Simulation summary

We ran r2SCAN on NiPtAg4Cu10 (space group Pm) (uniaxial strain ε = +3% along [001]) and found that its lattice parameter a is 4.578 angstrom, its lattice constant b is 2.663 angstrom, its unit-cell parameter c is 17.66 angstrom, its density is 10.23 g/cm³, its avg. NN distance r_NN is 2.575 angstrom and its shortest Ag nearest-neighbour distance is 2.642 angstrom.

When Cs2CrClBr5 (space group I4mm) (ferromagnetically ordered) is calculated with PBEsol, the lattice parameter a is 7.235 angstrom, the unit-cell parameter c is 10.85 angstrom, the density is 4.402 g/cm³ and the avg. NN distance r_NN is 2.680 angstrom.

When Co7Pd (space group P-6m2) is calculated with PBEsol, the lattice parameter a is 5.028 angstrom, the unit-cell parameter c is 4.037 angstrom, the density is 9.748 g/cm³, the avg. NN distance r_NN is 2.459 angstrom, the shortest Co nearest-neighbour distance is 2.422 angstrom and the distance from cobalt to the furthest atom in its first coordination sphere is 2.607 angstrom.

When LaCu3O4 (space group Pm-3n) is calculated with r2SCAN, the lattice parameter a is 5.742 angstrom, the density is 6.905 g/cm³ and the avg. NN distance r_NN is 2.087 angstrom.

When Ge3Bi2Se3Te3 (space group R3m) is calculated with r²SCAN+rVV10, the lattice parameter a is 4.137 angstrom, the unit-cell parameter c is 63.08 angstrom, the density is 6.689 g/cm³ and the avg. NN distance r_NN is 2.840 angstrom.

We ran r²SCAN+rVV10 on C5H10N2Te2 (space group C2/c) (under 6 GPa) and found that its lattice parameter a is 9.767 angstrom, its lattice constant b is 8.979 angstrom, its unit-cell parameter c is 7.392 angstrom, its density is 3.621 g/cm³ and its avg. NN distance r_NN is 1.239 angstrom.

When lithium vanadium disulfide (space group C2/m) is calculated with PBEsol, the lattice parameter a is 5.736 angstrom, the lattice constant b is 3.291 angstrom, the unit-cell parameter c is 6.112 angstrom, the density is 3.512 g/cm³, the avg. NN distance r_NN is 2.408 angstrom and the conventional unit-cell parameter β is 90.07 deg.

When Zr2WCr2Mo (space group C2/m) is calculated with r2SCAN, the lattice parameter a is 9.015 angstrom, the lattice constant b is 5.163 angstrom, the unit-cell parameter c is 5.302 angstrom, the density is 9.394 g/cm³, the avg. NN distance r_NN is 2.733 angstrom and the conventional unit-cell parameter β is 125.8 deg.

When tetracyanoethylene (space group P21/c) is calculated with HSE06+D3, the lattice parameter a is 6.991 angstrom, the unit-cell parameter c is 9.621 angstrom, the density is 1.336 g/cm³, the avg. NN distance r_NN is 1.194 angstrom, the conventional unit-cell parameter β is 129.6 deg and the closest interatomic contact involving carbon is 1.152 angstrom.

When MgZn5Se2Te4 (space group P3m1) (uniaxial strain ε = +1.5% along [1-100]) is calculated with HSE06, the lattice parameter a is 4.307 angstrom, the unit-cell parameter c is 21.05 angstrom, the density is 5.059 g/cm³, the avg. NN distance r_NN is 2.586 angstrom, the shortest Te nearest-neighbour distance is 2.637 angstrom and the distance from tellurium to the furthest atom in its first coordination sphere is 2.795 angstrom.

We ran PBEsol on Cu4ZnAl (space group C2/m) and found that its lattice parameter a is 8.277 angstrom, its lattice constant b is 3.478 angstrom, its unit-cell parameter c is 5.331 angstrom, its density is 7.923 g/cm³, its avg. NN distance r_NN is 2.544 angstrom and its conventional unit-cell parameter β is 108.8 deg.

When rutile vanadium dioxide is calculated with r2SCAN, the lattice parameter a is 4.540 angstrom, the unit-cell parameter c is 2.831 angstrom, the density is 4.722 g/cm³, the avg. NN distance r_NN is 1.910 angstrom, the shortest O nearest-neighbour distance is 1.910 angstrom and the distance from oxygen to the furthest atom in its first coordination sphere is 1.928 angstrom. In experiments on it, a = 4.556, c = 2.86 Å (rutile, high-temperature form) and the density is 4.65 g/cm³ (C4 (rutile type)).

When Ga4N2PAs (space group Cm) is calculated with r2SCAN, the lattice parameter a is 13.35 angstrom, the lattice constant b is 3.544 angstrom, the unit-cell parameter c is 6.168 angstrom, the density is 5.297 g/cm³, the avg. NN distance r_NN is 2.081 angstrom and the conventional unit-cell parameter β is 117.5 deg.

When Ta3MoSe8 (space group Imm2) (uniaxial strain ε = -1% along [100]) is calculated with r²SCAN+D3(BJ), the lattice parameter a is 3.383 angstrom, the lattice constant b is 25.84 angstrom, the unit-cell parameter c is 5.945 angstrom, the density is 8.117 g/cm³, the avg. NN distance r_NN is 2.567 angstrom and the shortest Mo nearest-neighbour distance is 2.546 angstrom.

We ran r2SCAN on Cd4SnSiO8 (space group P2/m) (at 1.5 GPa) and found that its lattice parameter a is 5.542 angstrom, its lattice constant b is 3.066 angstrom, its unit-cell parameter c is 9.722 angstrom, its density is 7.284 g/cm³, its avg. NN distance r_NN is 2.031 angstrom and its shortest Sn nearest-neighbour distance is 2.058 angstrom.

We ran r²SCAN+D3(BJ) on C4H8I4Sn (space group P-421c) (under 3 GPa) and found that its lattice parameter a is 8.828 angstrom, its unit-cell parameter c is 6.935 angstrom, its density is 4.193 g/cm³, its avg. NN distance r_NN is 1.393 angstrom, its shortest H nearest-neighbour distance is 1.084 angstrom and its distance from hydrogen to the furthest atom in its first coordination sphere is 1.084 angstrom. Measurements on C4H8I4Sn (P-421c) at ambient pressure find a = 9.402, c = 7.405 Å (298 K, diffraction).